DFT results

Calculations on TiNi₅ (space group Cmmm) (-1% uniaxial strain along [001]) with MEAM (force field) (remark: without LO-TO splitting) yield a highest optical phonon frequency at Γ of 346 cm⁻¹. Calculations on CuAlS2 (space group P63/mmc) with r2SCAN+D3(BJ)-ATM (remark: without LO-TO splitting) yield a highest optical phonon frequency at Γ of 510 cm⁻¹. Experiment gives CuAlS2 (I-42d) a highest zone-centre phonon of 446 cm⁻¹ (single crystal, 300 K, Raman scattering). With r2SCAN+D3(BJ), we obtain for SnPt₂S₄Se₂ (space group P3m1) (+3% uniaxial strain along [1-100], other dimensions held) (remark: without LO-TO splitting) a highest optical phonon frequency at Γ of 335 cm⁻¹. Calculations on Pt₂ZnGa₂ (space group P3̄m1) with DFT-r2SCAN (remark: without LO-TO splitting) yield a highest optical phonon frequency at Γ of 221 cm⁻¹. Calculations on NiAg₄Sn (space group C2/m) (on the lattice of PdAg4Sn) with MACE-MPA-0 (machine-learned potential) (remark: without LO-TO splitting) yield a highest optical phonon frequency at Γ of 146 cm⁻¹. Calculations on CaAl2Se4 (space group I422) with PET-OMat-S+D3(BJ) (machine-learned potential) (remark: without LO-TO splitting) yield a highest optical phonon frequency at Γ of 418 cm⁻¹. Calculations on PtZnAg₂ (space group P4mm) with DFT-PBEsol (remark: without LO-TO splitting) yield a highest optical phonon frequency at Γ of 206 cm⁻¹. With DFT (LDA), we obtain for ZnBiI (space group Cmcm) (-0.8% uniaxial strain along [001]) (remark: without LO-TO splitting) a highest optical phonon frequency at Γ of 200 cm⁻¹. With DFT-PBEsol, we obtain for SrCdOTe (space group P63mc) (on the lattice of SrZnOTe) (remark: without LO-TO splitting) a highest optical phonon frequency at Γ of 535 cm⁻¹. Calculations on Pt₃Pb (space group Pm3̄m) (on the lattice of Pt3Al) with DFT-PBEsol (remark: without LO-TO splitting) yield a highest optical phonon frequency at Γ of 228 cm⁻¹. With DFT-r2SCAN, we obtain for CdZn₃Se₃Te (space group Cm) (+1.5% uniaxial strain along [001]) (remark: without LO-TO splitting) a highest optical phonon frequency at Γ of 199 cm⁻¹. Calculations on bismuth oxyselenide (Bi₂O₂Se) (space group I4/mmm) with PET-OMAD-S (machine-learned potential) (remark: without LO-TO splitting) yield a highest optical phonon frequency at Γ of 409 cm⁻¹. With DFT-r2SCAN, we obtain for VFeF6 (space group R-3) (+2% biaxial strain in the (0001) plane) (remark: without LO-TO splitting) a highest optical phonon frequency at Γ of 554 cm⁻¹. With DFT-PBEsol, we obtain for wolframite-type magnesium tungstate (-1% biaxial strain in the (001) plane) (remark: without LO-TO splitting) a highest optical phonon frequency at Γ of 911 cm⁻¹. In experiments on unstrained MgWO4 (wolframite, P2/c), the highest zone-centre phonon is 916.8 cm⁻¹ (highest Raman-active mode (Ag); infrared modes not listed, Raman spectroscopy). With DFT-r2SCAN, we obtain for Sr₂Au₃Ge (space group R3̄m) (-0.75% biaxial strain in the (0001) plane) (remark: without LO-TO splitting) a highest optical phonon frequency at Γ of 152 cm⁻¹. Calculations on MoSi2-type Cr₂Al with HISS (remark: without LO-TO splitting) yield a highest optical phonon frequency at Γ of 460 cm⁻¹.